{"compound": "CrB-type SrSi", "space_group": "Cmcm", "system": "-1.2% biaxial strain in the (100) plane", "measured": "unstrained SrSi (Cmcm): volume 27.64 Å³/atom (diffraction)", "method": "PBE", "cell volume per atom [Å^3/atom]": 27.3}
{"compound": "AlYO3", "space_group": "R3", "measured": "AlYO3 (P63/mmc): volume 12.34 Å³/atom (diffraction)", "method": "SevenNet-l3i5 (machine-learned potential)", "cell volume per atom [Å^3/atom]": 12.4}
{"compound": "ordered Hf0.5Ti0.5S2", "space_group": "P-3m1", "system": "(0001)-plane biaxial strain: -2%", "method": "PET-OMat-S+D3(BJ) (machine-learned potential)", "cell volume per atom [Å^3/atom]": 19.3}
{"compound": "Ge3Si3N8", "space_group": "R3", "system": "-3.6% uniaxial strain along [0001]", "method": "PBEsol", "cell volume per atom [Å^3/atom]": 10.2}
{"compound": "HfTi3O8", "space_group": "Fmm2", "system": "at 3 GPa", "method": "PBEsol", "cell volume per atom [Å^3/atom]": 25.4}
{"compound": "HgCdTe2", "space_group": "P-4m2", "method": "Stillinger-Weber (force field)", "cell volume per atom [Å^3/atom]": 33.8}
{"compound": "BiHgMg", "space_group": "F-43m", "method": "PBEsol+SOC", "cell volume per atom [Å^3/atom]": 27.9}
{"compound": "Ni3Co2Si10", "space_group": "I4/mmm", "method": "r²SCAN", "cell volume per atom [Å^3/atom]": 12.7}
{"compound": "Ga6In6TeS2Se9", "space_group": "P31m", "system": "(0001)-plane biaxial strain: +2.4%", "method": "PBE+D3(BJ)", "cell volume per atom [Å^3/atom]": 28.0}
{"compound": "Cu3NiPt2", "space_group": "P-3m1", "system": "(0001)-plane biaxial strain: +1%", "method": "EAM (force field)", "cell volume per atom [Å^3/atom]": 12.6}
{"compound": "ordered Sn0.2Si0.8C", "space_group": "P3m1", "system": "at 3 gigapascals", "method": "PET-OMAD-S (machine-learned potential)", "cell volume per atom [Å^3/atom]": 11.2}
{"compound": "PdCoFe2", "space_group": "P4/mmm", "system": "(001)-plane biaxial strain: -4.5%", "method": "EAM (force field)", "cell volume per atom [Å^3/atom]": 12.3}
{"compound": "TaNb3Sb4", "space_group": "C2", "method": "PBEsol", "cell volume per atom [Å^3/atom]": 20.7}
{"compound": "Mg3CTe", "space_group": "Pm-3m", "system": "(001)-plane biaxial strain: -1.2%", "method": "r²SCAN", "cell volume per atom [Å^3/atom]": 17.5}
{"compound": "Fe6ZrGe6", "space_group": "P6/mmm", "measured": "volume 13.59 Å³/atom (diffraction)", "method": "PBE", "cell volume per atom [Å^3/atom]": 13.9}
{"compound": "As2Se3", "space_group": "C2/m", "measured": "volume 23.13 Å³/atom (diffraction)", "method": "PET-OMAD-S+D3(BJ) (machine-learned potential)", "cell volume per atom [Å^3/atom]": 21.3}
{"compound": "full-Heusler AlFe2Ta", "space_group": "Fm-3m", "method": "PET-OMat-S (machine-learned potential)", "cell volume per atom [Å^3/atom]": 12.9}
{"compound": "Cu3AgCo", "space_group": "Imm2", "system": "-1.5% uniaxial strain parallel to [010]", "method": "PBE", "cell volume per atom [Å^3/atom]": 13.0}
{"compound": "Ni2PdTiGe4", "space_group": "Pm", "method": "LDA", "cell volume per atom [Å^3/atom]": 14.5}
{"compound": "ReMoSe4", "space_group": "P-6m2", "method": "rev-vdW-DF2", "cell volume per atom [Å^3/atom]": 20.3}
{"compound": "Au2Ba", "space_group": "P6/mmm", "measured": "volume 27.44 Å³/atom (diffraction)", "method": "PBE", "cell volume per atom [Å^3/atom]": 29.1}
{"compound": "ordered W0.5Mo0.5S0.5Te1.5", "space_group": "P3m1", "method": "rev-vdW-DF2", "cell volume per atom [Å^3/atom]": 23.3}
{"compound": "CrP", "space_group": "P6_3/mmc", "measured": "CrP (Pnma): volume 12.47 Å³/atom (diffraction)", "method": "SevenNet-l3i5 (machine-learned potential)", "remark": "doubtful: it relaxed to a cell whose proportions differ from the given one's by over 8%", "cell volume per atom [Å^3/atom]": 11.7}
{"compound": "Bi2Tl", "space_group": "P6/mmm", "method": "PBEsol", "cell volume per atom [Å^3/atom]": 30.6}